DFT results

formula  space group  case  functional  remark  result  experiment
Ga2Sb2PAs3  Cm  -  PBEsol  -  density ρ 5.613 g/cm^3; mean distance to the closest neighbouring atom 2.507 Å; cell parameter a 15.35 Å; cell length b 3.990 Å; length of lattice vector c 6.906 Å; ∠(a, c) of the conventional cell 116.7 degrees  -
nickel zinc indium arsenide NiZnInAs  P3m1  -  SevenNet-0 (machine-learned potential)  -  bulk modulus B 82 GPa  -
MgHgH3F  Amm2  at 8 GPa  PW91  -  V/N 11 Å³ per atom  -
mercury lead fluoride HgPbF6  P4/mmm  -  r2SCAN+D3(BJ)  -  density ρ 5.196 g/cm^3; mean distance to the closest neighbouring atom 2.117 Å; cell parameter a 4.318 Å; length of lattice vector c 8.943 Å; average Pb-site bond length (2 nearest neighbors) 2.046 Å  -
hexagonal titanium diboride  -  (11-20)-plane biaxial strain: -3%, cell clamped out of plane  r2SCAN  -  average DOS within approximately ±0.2 eV of the Fermi level 0.112 states/eV per atom; total energy per atom referenced to zero strain 35.42 meV/atom; mean biaxial stress (tension positive) -23.32 GPa  -
Ga2AlAs3  Imm2  +0.75% biaxial strain in the (001) plane  PBE  -  V/N 24 Å³ per atom  -
HfTiZr2O8  P-42m  -2% uniaxial strain along [001]  LDA  -  calculated E_gap 3.3 eV  -
SnSSe  C2/m  +2% uniaxial strain along [010], other dimensions held  LDA  -  calculated direct band gap 0.806 eV  -
Cs2PbSnI6  P4/mmm  -  PET-OMAD-S (machine-learned potential)  -  V/N 47 Å³ per atom  -
tin scandium tantalum oxide Sn2ScTaO6  Fm-3m  -  r2SCAN  -  V/N 13 Å³ per atom  -
SbGaSe2Te  Cm  -0.5% (100) biaxial strain  PBE+D3(BJ)  -  maximum distance from Se to its first-shell neighbors 2.930 Å; out-of-plane strain ε⊥ for the (100) orientation 0.578 %  -
GaSc3N4  P-43m  -  PBEsol  -  low-frequency dielectric constant 13  -
In2GaPSb2  I-4m2  -1% uniaxial strain along [001]  PBEsol  -  softest optical mode frequency at q = 0 (negative if unstable) 42.63 cm⁻¹  -
ordered CuGa0.5Al0.5Te2  I-4  uniaxial [100] strain of +2.4%  MACE-MPA-0+D3(BJ) (machine-learned potential)  -  V/N 27 Å³ per atom  -
Ag2PbAsI  P3m1  +0.75% (0001) biaxial strain  PBEsol  -  out-of-plane strain ε⊥ for the (0001) orientation -0.816 %  -
ordered In0.5Al0.5P  P-4m2  -  r2SCAN  -  bulk modulus B 79 GPa  -
ordered W0.25Mo0.75  P2/m  -  PBEsol  -  aggregate shear-wave velocity VS 3.243 km s⁻¹; θD from the mean sound velocity 433.2 K  -
sodium indium hydride NaInH4  R-3m  -  PBE  -  formation energy per atom 0.2 eV/atom  -
MnVO4  P21/c  +2.4% biaxial strain in the (010) plane  WC  -  net magnetization 0.7 μ_B/atom  -
ordered Sc0.5In0.25Ga0.25N  Cmmm  -  PBE  -  V/N 12 Å³ per atom  -
ordered Zr0.5Ti0.5Si  Pmm2  -  WC  -  calculated E_gap 0.0 eV  -
Pt3Se4S2  R3  (0001)-plane biaxial strain: +2%, cell clamped out of plane  rev-vdW-DF2  doubtful  average DOS within approximately ±0.2 eV of the Fermi level 0.170 states/eV per atom  -
MgZnO2  P3m1  -  PBE+D3  -  calculated direct band gap 1.792 eV  MgZnO2 (alloy, P63mc): band gap = 4.5 eV (film)
high quartz (silicon dioxide)  -  uniaxial [1-100] strain of +4.5%  r2SCAN  -  uniaxial tensile stress (negative in compression) 6.423 GPa  -
Cu2NCl  P3m1  -  PBE  -  net magnetization 0.1 μ_B/atom  -
InAlSe3  P63/mmc  -  PBEsol  doubtful  average DOS within approximately ±0.2 eV of the Fermi level 0.014 states/eV per atom  -
InAlNSb  Cm  -  r2SCAN  -  average DOS within approximately ±0.2 eV of the Fermi level 0.269 states/eV per atom; mean Fermi velocity ⟨vF⟩ 5.299 10⁵ m/s  -
L12 Ni3Pt  Pm-3m  -  PBEsol  -  average DOS within approximately ±0.2 eV of the Fermi level 1.649 states/eV per atom; DOS spin polarization near EF -70.83 %; largest atomic spin magnetic moment 0.754 μB  -
ordered Mg0.5Zn0.5Se  R-3m  -  PET-MAD-S 1.6 (machine-learned potential)  -  softest optical mode frequency at q = 0 (negative if unstable) 64.38 cm⁻¹  -
titanium tantalum niobium carbide TiTa2NbC4  Cmmm  -0.8% (001) biaxial strain  r2SCAN  -  average DOS within approximately ±0.2 eV of the Fermi level 0.307 states/eV per atom  -
cubic SrNbO3  -  uniaxial [110] strain of -1%  WC  doubtful  average DOS within approximately ±0.2 eV of the Fermi level 0.247 states/eV per atom  -
RbLi6BiO6  R-3m  -  PBEsol  -  effective mass of electrons 0.46 m_0  -